Compound, Space group, System, experiment, Method, Volume [Å³ per atom]
Zn3As2O8, C2/c, -, Zn3As2O8 (P21/c): volume 13.25 Å³/atom (diffraction), PBE, 14.9
WRh, P4/mmm, -, -, PET-MAD-S 1.6 (machine-learned potential), 14.6
Ba2MnAlF9, P21, -, -, PBE+U, 15.3
cubic potassium tin triiodide, -, -, -, r²SCAN, 47.6
NiAgIn2, P2/m, -, -, PBEsol, 19.3
GeSi5, I-4m2, (110) in-plane biaxial strain of -0.5%, -, PBEsol, 20.4
CsCl-type LiHg, Pm-3m, -1.5% uniaxial strain along [110], unstrained LiHg (Pm-3m): volume 17.76 Å³/atom (diffraction), PBE, 17.1
Al4P2AsSb, P-42m, -1.2% uniaxial strain along [110], -, MACE-MPA-0 (machine-learned potential), 23.1
tantalum(IV) oxide (TaO2), I41/amd, -, TaO2 (I41/a): volume 11.31 Å³/atom (diffraction), r²SCAN, 11.8
YScInN3, I4mm, -, -, MACE-MPA-0 (machine-learned potential), 13.2
ordered Ta0.75Nb0.25C, Pm-3m, -, -, PBEsol, 11.0
argutite (germanium(IV) oxide), -, pressure: 5 GPa, GeO2 (P42/mnm) at ambient pressure: volume 9.21 Å³/atom (diffraction), rigid-ion Morse (force field), 9.2
TlIn2, P6/mmm, -, -, MACE-MPA-0 (machine-learned potential), 28.9
Y3ScO6, Cmc21, -, -, r²SCAN, 13.5
Cu2NiSn, Pmmn, -, Cu2NiSn (Fm-3m): volume 13.26 Å³/atom (diffraction), PBE, 13.9
rutile-type zirconium(IV) oxide, -, -, ZrO2 (P21/c): volume 11.70 Å³/atom (diffraction), PET-OMat-S (machine-learned potential), 13.1
HfTi2VSi4, Pmmm, -, -, PBE, 15.0
10H-carborundum, P3m1, +2% axial strain in the [0001] direction, unstrained SiC (P3m1): volume 10.34 Å³/atom (diffraction), PBEsol, 10.5
BaSr2Ru3O9, P4/mmm, -, -, MACE-MPA-0 (machine-learned potential), 12.9
tetragonal silver metaniobate, -, -, "AgNbO3 (Pbcm): volume 12.15 Å³/atom (292 K, diffraction)", r²SCAN, 12.1
cubic PbTiO3, Pm-3m, started as Pmmm, "PbTiO3 (P4mm): volume 12.66 Å³/atom (90 K, diffraction)", PBEsol, 12.1
Li4Mg, C2/m, (001) in-plane biaxial strain of +3%, -, MEAM (force field), 22.1
Sc5Al2P7, C2/m, +2% biaxial strain in the (010) plane, -, r²SCAN, 18.8
GaAlN2, P3m1, -, -, PBEsol, 10.9